Calculated properties

Q: What does HSE06+D3 give for MgBe₂N₂ [P-3m1, #164]?
A: The formation enthalpy is -1.25 eV/atom.

Task: estimate the r2SCAN+rVV10 result for the (11-20) surface of ThNi2H2 [P6/mmm] (no spin).
Answer: electron work function 3.71 eV

Task: estimate the r²SCAN result for SmRuSi [P4/nmm, #129].
Answer: calculated density 7.72 g/cc, ΔE vs. competing phases -31 meV atom⁻¹ and DOS at the Fermi level 0.75 per eV per atom

Task: estimate the DFT code (PBE-D3) result for B(CH3)(CF3)Cl (T = 100 °C).
Answer: saddle-point energy on oxide -0.03 eV, reaction energy ΔE on oxide -0.50 eV and log₁₀ S (selectivity for oxide) -3.06

Task: estimate the r²SCAN result for hexagonal Nb₅Si₃.
Answer: cell volume per atom 16.2 Å^3/atom
Experiment gives Nb5Si3 (I4/mcm) a volume of 15.91 Å³/atom (diffraction).

Q: What does VASP (PBEsol) give for Cu2O, doped with 10^16.1 cm⁻³ Na, grown at 650 °C with anion share 1 and 10^−2 bar of hydrogen, annealed at 650 °C (remark: hydrogen from H2 or its compound with the anion, whichever gives it the lower chemical potential)?
A: The acceptor energy level is 0.145 eV.

Q: What does GGA-PBE give for CsIr₂PS [I4mm, #107]?
A: The magnetic moment per atom is 0.00 μB per atom.

Q: What does r2SCAN+rVV10 give for KPtSb [P63/mmc]?
A: The magnetic moment per atom is 0.00 μB per atom.